First-principles data

formula & space group & system & expt. & method & remark & result \\
\hline
SrPdSn$_{3}$ & I4mm, #107 & - & - & r2SCAN meta-GGA & - & electron phonon coupling lambda 0.44; three lowest branches share of lambda 36 %; superconducting temperature 0.34 K; superconducting temperature anisotropic 0.36 K; superconducting temperature by McMillan's formula 0.40 K; superconducting temperature by Allen and Dynes formula 0.41 K \\
α-zinc diphosphide & - & - & refractive index = 3.115 (single crystal, at 632.8 nm, along c, 293 K) & HSE06 hybrid DFT & - & electronic permittivity 8.29; refractive index 2.88; birefringence 0.117; reflectance below the gap 0.235; electronic polarisability 9.97 Å³ per formula unit \\
Sn2B2O5 & P1 & - & - & r2SCAN meta-GGA & signs depend on the cell's orientation & piezoelectric stress coefficient (e31) -0.03 C/m²; piezoelectric stress coefficient (e32) -0.11 C/m²; piezoelectric stress coefficient (e33) 0.10 C/m²; piezoelectric stress coefficient (e34) 0.16 C/m²; piezoelectric stress coefficient (e35) -0.19 C/m²; piezoelectric stress coefficient (e36) -0.15 C/m² \\
tristrontium silicate & I4/mcm, #140 & hole transport & - & r2SCAN+SOC & - & Seebeck coefficient at 600 K (doping 1e+18 per cm³) 830 μV/K; Seebeck coefficient at 600 K (doping 1e+19 per cm³) 631 μV/K; Seebeck coefficient at 600 K (doping 1e+20 per cm³) 433 μV/K; Seebeck coefficient at 600 K (doping 1e+21 per cm³) 233 μV/K \\